Calculated properties

## Si5Ge4Sn (R3m), at 1 GPa
DFT-r2SCAN results
lattice constant a: 3.964 Å
lattice constant c: 48.83 Å
density: 4.120 g/cm³
mean distance to the nearest neighbour: 2.406 Å
shortest distance from Ge to its first shell of neighbours: 2.389 Å
longest distance from Ge to its first shell of neighbours: 2.530 Å

## rhombohedral WS2
DFT (LDA) results
lowest optical phonon at the zone centre (negative if imaginary): 300.3 cm⁻¹

## Nb6AlSb (Pm-3), uniaxial strain ∥ [111]: +1.5%
PET-MAD-S 1.6 (machine-learned potential) results
volume: 18.2 Å³ per atom

## ω-Ti
MEAM (force field) results
shear modulus (Hill average): 34.86 GPa
Young's modulus (Hill average): 94.19 GPa
energy relative to the hcp structure: 143.6 meV/atom
Poisson's ratio (Hill average): 0.351
longitudinal speed of sound in a polycrystal: 5.821 km/s
transverse speed of sound in a polycrystal: 2.790 km/s
observed: shear modulus = 60 GPa (polycrystal, resonant ultrasound), Young's modulus = 152 GPa (polycrystal, resonant ultrasound); Ti (P63/mmc): Poisson's ratio = 0.345 (polycrystal), longitudinal speed of sound = 6130 m/s (293 K), transverse speed of sound = 3.1 km/s (iodide titanium crystal bar)

## GeSi2N4 (P21/m), uniaxial strain ∥ [010]: +1.6%
revPBE results
calculated band gap: 3.60 eV

## alpha-WSi2, ε_biax = +2% in the (001) plane
DFT-PBE results
lattice constant a: 3.293 Å
lattice constant c: 7.817 Å
density: 9.405 g/cm³
mean distance to the nearest neighbour: 2.593 Å
shortest distance from W to its first shell of neighbours: 2.618 Å
longest distance from W to its first shell of neighbours: 2.662 Å
observed: unstrained WSi2 (C11b, I4/mmm): a = 3.2, c = 7.81 Å; unstrained WSi2 (MoSi2 type (C11b), I4/mmm): density = 9.75 g/cm³ (X-ray density)

## hexagonal Mg2Ni, ε_biax = +2.4% in the (10-10) plane
DFT-PBEsol results
volume: 17.1 Å³ per atom
observed: unstrained Mg2Ni (P6222): volume = 17.17 Å³/atom (diffraction)

## Ga3PAs2 (Pmm2), ε_biax = +3% in the (100) plane
GLLB-SC results
hole mass (harmonic mean over directions): 0.124 m_e

## beta-CrPO4 (Cmcm)
DFT-PBE results
remark: not the ground state
electron effective mass: 1.09 electron masses

## Li2TaOsO6 (R3)
DFT-PBE results
density of states within about 0.2 eV of the Fermi level: 0.269 states/eV per atom
spin polarisation near the Fermi level: 33.21 %
largest spin moment on one atom: 1.805 μB

## TaNb2N3 (P-3m1)
DFT-PBE results
density of states within about 0.2 eV of the Fermi level: 0.419 states/eV per atom

## open-framework Si (Si24), -3.6% strain along the [010] axis, no transverse cell relaxation
DFT-PBEsol results
remark: doubtful: the gap is so narrow that the bands may be inverted
hole mass (harmonic mean over directions): 0.286 m_e
observed: unstrained Si (Fd-3m): hole mass = 0.49 m_e (300 K)

## Pb2TiSnO6 (Pmm2)
DFT-PBE results
hole mass (harmonic mean over directions): 0.545 m_e

## Al2S2Te (I41md)
TPSS results
electron effective mass: 0.48 electron masses

## LiNb4O5F (P4/mmm)
DFT-r2SCAN results
density of states within about 0.4 eV of the Fermi level: 0.203 states/eV per atom

## Ru2Ni2Cu (C2/m), (100) in-plane biaxial strain of -2.4%, no out-of-plane cell relaxation
DFT-PBEsol results
mean distance to the nearest neighbour: 2.449 Å
shortest distance from Ni to its first shell of neighbours: 2.397 Å
longest distance from Ni to its first shell of neighbours: 2.596 Å

## NbBSi2 (R3m)
DFT-PBEsol results
density of states within about 0.2 eV of the Fermi level: 0.409 states/eV per atom
mean Fermi velocity: 5.334 10⁵ m/s

## Na4AgAlSn2 (C2/m)
PET-OMAD-S (machine-learned potential) results
volume: 26.0 Å³ per atom

## CdMnSeTe (R-3m)
DFT (LDA) results
magnetic moment: 0.81 μB per atom

## BiS2 (C2/m), uniaxial strain ∥ [100]: +0.8%
SCAN results
calculated smallest direct gap: 1.440 eV

## RbHg4As3 (P4/mmm)
DFT-PBE results
remark: doubtful
lattice constant a: 5.247 Å
lattice constant c: 8.022 Å

## SrSc2TiO6 (R32)
DFT-PBEsol results
volume: 12.4 Å³ per atom

## Ru3WO8 (R-3)
DFT-PBE results
density of states within about 0.4 eV of the Fermi level: 0.624 states/eV per atom

## MnTe (P63/mmc), ε_biax = -0.5% in the (0001) plane
DFT-r2SCAN results
magnetic moment: 0.00 μB per atom

## γ-In2S3 (P-3m1)
PBE+D3(BJ) results
remark: doubtful
mean electronic relative permittivity: 7.971
long-wavelength refractive index (mean over directions): 2.823
observed: In2S3 (β, I41/amd): electronic permittivity = 6.5 (300 K, n-type); In2S3 (γ, P-3m1): refractive index = 3.06 (300 K, As-doped)

## InBP2 (P-4m2)
PET-OMat-S (machine-learned potential) results
formation energy: 0.05 eV per atom

## C, two-dimensional (2D) nanosheet, under an in-plane biaxial strain of +0.5%
LCBOP (force field) results
energy relative to the unstrained cell: 1.620 meV/atom
mean in-plane stress, positive in tension: 1.953 N/m

## AlB3N4 (P3m1), ε_biax = +2% in the (11-20) plane
PET-MAD-S 1.6 (machine-learned potential) results
energy relative to the unstrained cell: 13.61 meV/atom
mean in-plane stress, positive in tension: 14.93 GPa

## Ba2TiSnO6 (P4/mmm), uniaxial strain ∥ [001]: -1.2%
DFT-PBE results
calculated smallest direct gap: 2.074 eV

## Sr2ZrSnO6 (P4/mmm)
DFT (LDA) results
volume: 13.4 Å³ per atom

## BiTeCl (P63mc)
DFT (LDA) results
calculated band gap: 1.06 eV
observed: band gap = 0.7 eV (polar hexagonal layered, optical spectroscopy)

## KYAg10 (P6/mmm), uniaxial strain ∥ [1-100]: -1.6%
DFT-PBEsol results
lattice constant a: 5.473 Å
lattice constant c: 9.193 Å
density: 8.303 g/cm³
mean distance to the nearest neighbour: 2.819 Å
shortest distance from K to its first shell of neighbours: 3.146 Å
longest distance from K to its first shell of neighbours: 3.626 Å